Simulation summary

orthorhombic Cu$_{13}$Ni$_{3}$(013) surface (#38), no spin by DFT-r2SCAN -> surface energy 1.81 J/m²
orthorhombic Ag$_{2}$AlZn (#25) by DFT-r2SCAN -> density 7.97 g/cm³, energy above competing phases 26 meV/atom, cohesive energy 2.72 eV/atom, states at Fermi level 0.27 per eV per atom
triclinic Ba$_{2}$O$_{7}$V$_{2}$ (#2) by DFT-r2SCAN -> computed band gap 3.92 eV [measured: band gap 3.09 eV (powder, UV-visible absorption edge)]
orthorhombic Co$_{6}$Mn$_{5}$Si(100) surface (#71) by DFT-r2SCAN -> work function 4.47 eV